First-principles data

[r2SCAN+rVV10] orthorhombic Ra2CdO3 (space group Immm, orthorhombic): V/N = 20.0 Å³/atom
[r2SCAN] hexagonal YPt4B(10-11) surface (space group P6/mmm, hexagonal): specific surface energy = 1.59 J m⁻²
[r2SCAN] Si6Se (space group Cmcm): high-frequency dielectric constant ε∞ (r2SCAN) = 10.29
[r2SCAN] Mn2RuSn (space group I-4m2): net magnetic moment μ = 0.00 Bohr magnetons per atom
[r2SCANh] monoclinic InPaO4 (space group P2/c, monoclinic): ΔHf = -3.05 eV/atom
[HSE06] monoclinic beta-MoO3: V/N = 13.8 Å³/atom [experiment: MoO3 (Pnma): volume 12.68 Å³/atom (diffraction)]
[r2SCAN] tetragonal Zn5OF4 (space group I41/amd, tetragonal): V/N = 18.9 Å³/atom
[r2SCAN] rhombohedral BiNi4O8 (space group R-3m, rhombohedral): ΔHf = -1.01 eV/atom
[r2SCAN] cubic Sr3LaAl2Ta2O12(100) surface (space group Pn-3m, cubic): specific surface energy = 1.34 J m⁻²
[G0W0 with spin-orbit coupling] tetragonal BeAl2GeN4 (space group I-4, tetragonal): calculated bandgap = 5.16 eV
[r2SCAN] MgSe (space group Pm-3n): ΔHf = -1.37 eV/atom [experiment: MgSe (phase not stated): formation enthalpy -65.2 kcal/mol, or -1.41 eV/atom (298 K)]
[r2SCAN] Al5Ge (space group Cmmm), (151) surface: work function = 4.23 eV
[r2SCAN] rhombohedral Pd7Te2(01-12) surface (space group R-3, rhombohedral) (remark: on (01−12), next to Pd): energy barrier for dissociating gaseous CH4 on the surface (r²SCAN) = 0.71 eV, Ea(CH4* dissociation, r2SCAN) = 0.91 eV, energy of the CH4 dissociation transition state with the r2SCAN functional = 0.71 eV, adsorption energy ΔE_ads of CH4 dissociated into neighboring fragments, calculated with r2SCAN = 0.35 eV
[r2SCAN] orthorhombic IrPt3Si2(001) surface (space group Pmn21, orthorhombic): specific surface energy = 2.08 J m⁻²
[TASK] MgThO3 (space group Pnma): calculated TASK band gap indirectness (E_dir − Eg) = 0.04 eV
[r2SCAN] monoclinic AlVO4 (space group C2/m, monoclinic): modulus of rigidity (G) = 87 GPa, E-modulus = 225 GPa
[r2SCAN+U] Li16Ni4SiO4(PO4)7 (space group P1): calculated density = 2.85 g/cc, decomposition energy ΔEd (compound minus competing phases) = 61 meV atom⁻¹
[r2SCAN] Ca3N26 (space group P-1): modulus of rigidity (G) = 6 GPa, E-modulus = 16 GPa
[r2SCAN] rhombohedral KPa2ScP4 (space group R-3m, rhombohedral): bulk modulus B0 = 61 GPa
[r2SCAN] Zr3TaC4 (space group Cmmm), (201) surface: work function = 3.53 eV
[r2SCAN] monoclinic Sr4Zn2Ta2O11(111) surface (space group Cm, monoclinic) (remark: perhaps lowered by a distortion): specific surface energy = 0.78 J m⁻²
[r2SCAN+rVV10] hexagonal WTe (space group P63/m, hexagonal): V/N = 27.3 Å³/atom
[r2SCAN] Al3SiCN3 (space group Cmc21): ΔHf = -1.23 eV/atom
[r2SCAN+rVV10] monoclinic Ba2Sr2ZrW3O6N6(10-1) surface (space group C2, monoclinic) (remark: a learned potential puts a cut that couldn't be used 0.74 J/m² lower): CBM depth below vacuum (semi-local functional) = 2.98 eV, depth of the valence band maximum below the vacuum level in semilocal DFT = 4.00 eV
[r2SCAN+rVV10] monoclinic CaHf8Sn7S24 (space group Pm, monoclinic): bulk modulus B0 = 37 GPa
[r2SCAN] orthorhombic Na2IrN (space group Immm, orthorhombic): ΔHf = -0.22 eV/atom
[RPBE] triclinic Cu12AsSe5(001) surface (space group P1, triclinic), slab: large (remark: relaxed again to a c axis 6% longer than its try's): E_ads(H) from RPBE = 0.49 eV, E_ads of CO (RPBE) = -0.29 eV, RPBE adsorption energy of H relative to that of CO = 0.78 eV
[r2SCAN] tetragonal Ho5Ir4Si10 (space group P4/mbm, tetragonal) (remark: 4f moments left out): net magnetic moment μ = 0.00 Bohr magnetons per atom
[r2SCAN] orthorhombic Ba2Si5N8 (space group Pmn21, orthorhombic): calculated density = 4.63 g/cc, decomposition energy ΔEd (compound minus competing phases) = -18 meV atom⁻¹, E_coh = 5.75 eV/atom
[r2SCAN+rVV10] Cs2Rb3Na2Ag8V5O20 (space group I-42m): V/N = 15.8 Å³/atom
[a search for surface states (r2SCAN+rVV10)] Mg6ZnAlSbTe7 (space group Pm) (remark: may differ on a face or cut of like energy; a learned potential puts a cut that couldn't be used 0.07 J/m² lower): calculated combined extension of occupied and unoccupied surface states into the gap = 0.32 eV, calculated extension of filled surface states into the gap from the valence band edge = 0.08 eV, calculated energy depth to which empty surface states extend into the bandgap = 0.24 eV
[HSE06] orthorhombic BeSiAs2 (space group Pca21, orthorhombic): calculated smallest direct band-gap energy Eg,dir = 1.72 eV